formula	symmetry	system	method	remark	result	experiment
monoclinic ordered Mg<sub>0.5</sub>Cd<sub>0.5</sub>Se<sub>0.75</sub>S<sub>0.25</sub>	Cm	-	DFT-PBEsol	-	calculated VBM–CBM gap 1.43 eV	-
cubic titanium dihydride (111) surface	-	23.0 Å thick film	optB88-vdW	-	work function Φ 4.38 eV	-
tetragonal CoIrSi<sub>4</sub> (101) surface	P4/mmm	6.4 Å thick film	vdW-DF	doubtful: it includes the strain energy of another functional's geometry	surface energy γ 1.07 J/m²	-
orthorhombic Al<sub>2</sub>CuMg (001) surface	Cmcm	3.6 Å thick film	PW91	doubtful: it includes the strain energy of another functional's geometry	surface energy γ 1.40 J/m²	-
trigonal AlAs<sub>2</sub>In<sub>2</sub>Sb	P3m1	In-site Mg (next to 3 As and 1 Sb), ε<sub>biaxial</sub> = -1.6%, strain plane (0001) in the ordered-cell basis, Mg doping level 25%	DFT-HSE06	-	calculated energy of the lowest unoccupied state relative to the highest occupied state 0.000 eV	-
wurtzite GaP	P63mc	(11-20) surface, 7.7 Å film	DFT-PBEsol	-	surface energy γ 0.77 J/m²	GaP (F-43m): surface energy = 1.5 J/m² (single crystal, (110) face, indentation bend fracture)
trigonal PdSeTe (11-20) surface	P3m1	5.8 Å thick film	DFT-PBE	-	N(E) within ~0.2 eV of E<sub>F</sub> 0.282 states/eV per atom	-
tetragonal ordered Hf<sub>0.5</sub>Ti<sub>0.5</sub>V<sub>2</sub>H<sub>4</sub>	I-4	-	DFT-PBE	-	E<sub>form</sub> -0.29 eV atom⁻¹	-
rutile MoO2	P42/mnm	(001) surface, 5.4 Å film	DFT-r2SCAN	-	work function Φ 4.38 eV	MoO2 (P21/c): work function = 5.9 eV (photoemission spectroscopy)
tetragonal thallium indium diselenide	I4/mcm	-	DFT-HSE06	-	calculated VBM–CBM gap 0.83 eV	band gap = 1.21 eV (single crystal, indirect)
W	Im-3m	(111) surface, 4.6 Å film	DFT-PBEsol	doubtful	work function Φ 4.10 eV	work function = 4.6 eV ((111) face, clean substrate before CO adsorption)
hexagonal Cs<sub>3</sub>CuO	P6<sub>3</sub>/mmc	-	MACE-MPA-0 (machine-learned potential)	-	volume per atom 39.5 Å^3/atom	-
gallium(III) arsenide (110) surface	-	14.2 Å thick film	MACE-MPA-0+D3(BJ) (machine-learned potential)	-	surface energy γ 0.83 J/m²	surface energy = 0.87 J/m² ((110) face, fracture energy, fracture experiments)
orthorhombic strontium stannate (100) surface	Pnma	5.8 Å thick film	MACE-MPA-0+D3(BJ) (machine-learned potential)	-	surface energy γ 1.29 J/m²	-
orthorhombic InN<sub>6</sub>Sc<sub>5</sub>	Cmmm	neutral interstitial H atom, 24-atom supercell, referenced to the pure elements	DFT-PBEsol	-	formation energy E<sub>f</sub> 1.04 eV	-
PbSn3O4	Amm2	sheet, 2 layers	PBE+D3(BJ)	-	average nearest-neighbor distance 2.227 angstrom; out-of-plane distance between the outermost atoms 7.333 angstrom; average layer-to-layer distance 4.921 angstrom	-
tetragonal GeMoSi (110) surface	I4mm	4.6 Å thick film	optB88-vdW	doubtful: it includes the strain energy of another functional's geometry	surface energy γ 1.87 J/m²	-
CuAu-ordered InGaP2	P-4m2	-	GW (G₀W₀@PBE)	-	calculated VBM–CBM gap 1.61 eV	InGaP2 (alloy, F-43m): band gap = 1.9 eV (295 K)
monoclinic ordered NiGe<sub>0.5</sub>Si<sub>0.5</sub>	P2<sub>1</sub>	-	r²SCAN+rVV10	doubtful: it includes the strain energy of another functional's geometry	E<sub>form</sub> -0.22 eV atom⁻¹	-
tetragonal copper(II) oxide (101) surface	P4<sub>2</sub>/mmc	5.1 Å thick film	DFT-PBE	-	average nearest-neighbor distance 1.859 angstrom; film thickness (nucleus to nucleus) 3.591 angstrom; separation of the closest pair of atoms 1.833 angstrom	-
Mg3B2S6	Pnnm	-	PET-MAD-S 1.6 (machine-learned potential)	-	E<sub>form</sub> -1.14 eV atom⁻¹	-
orthorhombic BNiSi<sub>2</sub>Ti<sub>5</sub>	Amm2	-	MACE-MPA-0 (machine-learned potential)	-	E<sub>form</sub> -0.68 eV atom⁻¹	-
orthorhombic arsenic(III) oxide	Fdd2	2D sheet, 1-layer	r²SCAN+rVV10	-	calculated VBM–CBM gap 4.46 eV	bulk As2O3 (phase not stated): band gap = 4.0 eV
trigonal BInP<sub>2</sub> (11-20) surface	P3m1	7.3 Å thick film	PBE+D3(BJ)	-	electron affinity χ 4.24 eV	-